Simulation summary

- lead sulfide in Cmcm, no. 63, at 8 GPa: DFT (LDA) volume 21.5 Å³ per atom [expt.: PbS (Fm-3m) at ambient pressure: volume 25.86 Å³/atom (120 K, diffraction)]
- MnNi$_{2}$As in P4/mmm, no. 123: DFT (LDA) net magnetic moment μ 0.00 μB/atom
- Ca$_{7}$As$_{3}$O$_{2}$ in I4/mmm, no. 139: MS-PBEl volume 22.8 Å³ per atom
- CoNi3Cu2 in P3m1, -1.2% uniaxial strain along [11-20]: mBEEF density of states within about 0.2 eV of the Fermi energy 0.812 states/eV per atom, DOS spin polarization near E$_{F}$ -63.86 %, highest spin moment of any atom 1.890 μ_B